DFT results

1. orthorhombic SnSe (Pnma), ultrathin sheet, 3 monolayers: rev-vdW-DF2 ionization energy 4.6 eV [experimental value: SnSe (orthorhombic (GeS-type, Pnma)): ionisation energy = 4.92 eV ((100) face, XPS secondary cut-off)]
2. ZnMgSe2 (P3m1), (11-20) face, film thickness 6.2 Å: HSE06@PBE ionization energy 6.6 eV
3. Cd2PI (R3m), (11-20) surface, 6.5 Å film: DFT-PBE ionization energy 5.4 eV
4. zinc-blende CdSe (F-43m), (110) surface, 11.0 Å film: DFT-PBE ionization energy 5.7 eV [experimental value: CdSe (phase not stated): ionisation energy = 6.62 eV (single crystal, (110) face, 1x1 surface)]
5. zinc-blende ZnS (F-43m), (110) face, film thickness 3.8 Å: DFT-PBEsol ionization energy 6.1 eV [experimental value: ionisation energy = 7.5 eV ((110) face, photoemission)]
6. BiSbS3 (Cm), ultrathin sheet, 1 ML: HSE06@PBE ionization energy 6.7 eV
7. ScCdInO4 (R3m), (11-20) surface, 8.5 Å film: r2SCAN+D3(BJ) ionization energy 5.6 eV
8. Mg3HgS2Te2 (P3m1), (11-20) face, film thickness 6.5 Å: DFT-PBEsol ionization energy 5.5 eV
9. PbFCl-type ZrOS, (100) face, film thickness 5.4 Å: rSCAN ionization energy 6.0 eV
10. alpha-GeSe, ultrathin sheet, 1 ML: rev-vdW-DF2 ionization energy 4.7 eV [experimental value: GeSe (orthorhombic layered, Pnma): ionisation energy = 5.48 eV (XPS)]
11. SnGeSe2 (P21/m), ultrathin sheet, 1 ML: HSE06@PBE (remark: doubtful) ionization energy 4.6 eV
12. SrF2, thin film exposing the (110) face, ca. 8 Å thick, outermost strontium exchanged for lead: optB88-vdW ionization energy 6.3 eV
13. ZrHfS4 (C2/m), ultrathin sheet, 2 monolayers: HSE06@PBE ionization energy 6.9 eV
14. Mo2S2SeTe, Fe_{Mo} (next to 3 S, 2 Se and 1 Te) in a sheet, doped with 12.5% iron: DFT-PBE (remark: doubtful) ionization energy 4.2 eV
15. Ge3Si (R3m), (11-20) face, 7.9-Å-thick slab passivated with hydrogen: DFT-r2SCAN ionization energy 4.6 eV
16. Sn2Ge3S7Se3, ultrathin sheet: HSE03 (remark: doubtful) ionization energy 6.4 eV
17. ZnLiP, thin film exposing the (110) face, ca. 14 Å thick, outermost lithium exchanged for silver: DFT-r2SCAN ionization energy 4.7 eV
18. Sb2SeTe2 (R3m), ultrathin sheet, 1 ML: r2SCAN+D4 (remark: doubtful) ionization energy 5.6 eV
19. TiZrO4 (I-4m2), (100) face, film thickness 9.7 Å: DFT-PBE ionization energy 6.5 eV
20. ZnMg5O6 (C2/m), (100) face, film thickness 12.7 Å: vdW-DF2 ionization energy 5.3 eV
21. AlInSc3N5 (I4mm), (110) face, film thickness 4.5 Å: DFT-PBE ionization energy 3.6 eV
22. Au2SO4 (Fddd), sheet, 1 layer: PBE+D3(BJ) ionization energy 5.8 eV
23. BiTeI (P3m1), ultrathin sheet, 1 ML: HSE06@PBE (remark: doubtful) ionization energy 5.9 eV
24. GeTe, ultrathin sheet: DFT-PBEsol ionization energy 4.2 eV